TiCoNi2Al2 (Amm2, No. 38) | PBEsol | V/N 12.1 Å³/atom
TiVO4 (Cmmm, No. 65) | PBEsol | V/N 10.0 Å³/atom
CdMn2S4 (Fd-3m, No. 227) | PBE (remark: not the ground state) | V/N 20.2 Å³/atom
Mg3ZnSn2O8 (R-3m, No. 166) | rigid-ion Morse (force field) | V/N 11.5 Å³/atom
InGaAl4N6 (Cm, No. 8) | MACE-MPA-0 (machine-learned potential) | V/N 11.6 Å³/atom
ordered AlSb0.75P0.25 (P-43m, No. 215) | PBEsol | V/N 26.7 Å³/atom
Y3AsP2 (Immm, No. 71) | PBEsol | V/N 22.6 Å³/atom
Fe2CoPd (P4/mmm, No. 123) | PBE | V/N 12.7 Å³/atom
YGa3O6 (R3, No. 146) | PBEsol | V/N 10.7 Å³/atom
NbWS2Se2 (Cm, No. 8) | optB88-vdW | V/N 20.6 Å³/atom
Ge2SbGaTe4Se (P3m1, No. 156) | rVV10 | V/N 28.9 Å³/atom
Sc5InN6 (C2/m, No. 12) | r2SCAN | V/N 11.7 Å³/atom
NaLiAl2O4 (C2221, No. 20) | PBE | V/N 11.9 Å³/atom
HfReSi (P-62m) | r2SCAN | V/N 15.6 Å³/atom
In2GaAlSb3As (Cm, No. 8) | PBE | V/N 31.5 Å³/atom
rutile-type magnesium hydride | r2SCAN | V/N 10.0 Å³/atom [experimental value: volume = 10.27 Å³/atom (diffraction)]
Hf4AgIn (C2/m, No. 12) | PBE | V/N 21.7 Å³/atom
Mg2TiGeO6 (R3, No. 146) | r2SCAN | V/N 10.0 Å³/atom
V2TaNbO8 (C222) | PET-OMat-S (machine-learned potential) | V/N 12.9 Å³/atom
ordered Hf0.5Zr0.5S2 (Cmmm, No. 65) | PBE | V/N 23.2 Å³/atom
YInGa2O6 (R3, No. 146) | SevenNet-l3i5+D3(BJ) (machine-learned potential) | V/N 11.8 Å³/atom
In2H2ClF3 (Fmmm, No. 69) | PET-MAD-S 1.6 (machine-learned potential) | V/N 17.9 Å³/atom
Ti2CrN3 (Immm, No. 71) | r2SCAN | V/N 9.3 Å³/atom
ordered W0.5Mo0.5Te2 (Cm, No. 8) | PBE+D3(BJ) | V/N 24.4 Å³/atom